1. Cd2 Mg1 Te6 Zn3 (Pmm2): DFT-PBEsol (remark: doubtful) ε(0) 11
2. Zr4SnC2As (P-6m2): DFT (LDA) cell volume per atom 16 A^3/atom
3. HfTiOS (R3m): r2SCAN+rVV10 formation energy per atom -2.0 eV per atom
4. Au1 Ni1 Sn1 (I4/mmm), +0.75% axial strain in the [100] direction: LDA (VWN) average DOS within approximately ±0.2 eV of the Fermi level 0.672 states/eV per atom
5. Ag1 Si1 Sr1 (P6₃/mmc): r2SCAN-L calculated band-gap energy 0.0 eV
6. Al1 N6 Sc2 Y3 (Cmmm): DFT-PBEsol lowest zone-center optical phonon frequency (negative if imaginary) -286.3 cm⁻¹
7. Ba1 Bi1 Cu1 Te3 (P2₁/m): DFT-r2SCAN lowest zone-center optical phonon frequency (negative if imaginary) 30.36 cm⁻¹, isotropic average of the lattice thermal conductivity tensor at room temperature 0.567 W m⁻¹ K⁻¹, average lattice thermal conductivity of the isotopically pure crystal at room temperature 0.567 W m⁻¹ K⁻¹
8. Ag3 Au2 Mg3 (P6̄2m): SevenNet-0 (machine-learned potential) cell volume per atom 19 A^3/atom
9. As1 Au1 Mg1 (P6₃mc): AM05 (remark: doubtful: it includes the strain energy of another functional's geometry) formation energy per atom -0.3 eV per atom
10. HfCuSn (P63mc), +2% uniaxial strain along [1-100]: DFT-r2SCAN calculated band-gap energy 0.0 eV
11. Au1 Cu1 Zr4 (Cmmm): MACE-MPA-0 (machine-learned potential) (remark: without LO-TO splitting) top zone-centre optical mode 201 cm⁻¹
12. Pd1 Te2 (Pnnm): DFT-r2SCAN lowest zone-center optical phonon frequency (negative if imaginary) 42.61 cm⁻¹
13. Cd3HgS2Se2 (P3m1): GLLB-SC effective mass of electrons 0.08 m_e
14. double perovskite Ba₂ScSbO₆: DFT-HSE06 formation energy per atom -2.8 eV per atom
15. Au1 Cu2 Li1 (P4/mmm): DFT-r2SCAN D_calc 10.55 g cm⁻³, ⟨dNN⟩ 2.596 Å, lattice parameter a 3.672 Å, length of lattice vector c 3.865 Å, average distance from the Li site to its 12 nearest neighbors 2.643 Å
16. ordered BeCd₀.₅Zn₀.₅Te₂ (P3m1): DFT-PBEsol (remark: without LO-TO splitting) top zone-centre optical mode 480 cm⁻¹
17. Li2 S2 Se2 Si1 Zn1 (C2): DFT-PBEsol lowest zone-center optical phonon frequency (negative if imaginary) 76.50 cm⁻¹, average high-frequency dielectric constant 5.257, direction-averaged n(0) 2.293
18. Al4 As1 Ga2 N5 (Cm): SOGGA11 cell volume per atom 12 A^3/atom
19. O3 Sn1 Zn1 (Amm2): DFT-r2SCAN effective mass of electrons 0.26 m_e
20. RuTi3CN (Amm2), on the lattice of HfTi3CN: HISS calculated band-gap energy 0.0 eV
21. gray As, -3% axial strain in the [112̄0] direction: HSE06+D3(BJ) average DOS within approximately ±0.2 eV of the Fermi level 0.045 states/eV per atom, strain energy Es 6.430 meV atom⁻¹, axial stress under uniaxial loading (tensile positive) -3.456 GPa
22. ScYTa2O8 (P2): DFT-r2SCAN lowest zone-center optical phonon frequency (negative if imaginary) 98.47 cm⁻¹, average high-frequency dielectric constant 4.459, direction-averaged n(0) 2.112
23. Mg2PbSiSb4 (I-4), +0.8% biaxial strain in the (001) plane: DFT-HSE06 calculated minimum vertical band gap 0.795 eV, strain energy Es 0.679 meV atom⁻¹, mean in-plane stress σ∥ (positive = tensile) 0.413 GPa
24. Ca2 Cu1 In1 P2 (P6̄m2): vdW-DF2 (remark: doubtful: it relaxed to a cell whose proportions differ from the given one's by over 8%) cell volume per atom 24 A^3/atom
25. Hg2 Pb1 S5 Se1 Zn3 (Cm): DFT-PBEsol effective mass of electrons 0.18 m_e
26. Ba1 Cu2 S3 Se1 Ti1 (P1): DFT-PBEsol directionally averaged hole effective mass (harmonic mean) 0.556 m_e, GH 21.18 GPa, polycrystalline Young's modulus (Hill) 55.30 GPa, Poisson's ratio νH in the Hill approximation 0.305, longitudinal acoustic velocity (polycrystalline average) 4.105 km/s
27. Al2 As2 In1 P1 (I4̄m2): MS2 cell volume per atom 24 A^3/atom
28. ordered InP₀.₂₅As₀.₂₅Sb₀.₅ (Cm): PBEsol+D3(BJ) (remark: doubtful: it includes the strain energy of another functional's geometry) formation energy per atom 0.0 eV per atom
29. baddeleyite-type TiO₂ (P2₁/c), +3% shear, axes [100] and [010]: PBEsol+U calculated minimum vertical band gap 2.703 eV [experimental value: unstrained TiO2 (anatase, I41/amd): smallest direct gap = 3.98 eV (experiment quoted from earlier work)]
30. Al3 Ge2 Mg3 Pt1 (P6̄2m): DFT-HSE06 cell volume per atom 18 A^3/atom
31. BaZrN2 (P4/nmm): DFT (LDA) calculated minimum vertical band gap 0.992 eV [experimental value: smallest direct gap = 1.99 eV (298 K, diffuse reflectance)]
32. Cd2 Hg2 Mg2 S5 Te1 (C2), -1.5% axial strain in the [010] direction: MACE-MPA-0 (machine-learned potential) (remark: without LO-TO splitting) top zone-centre optical mode 304 cm⁻¹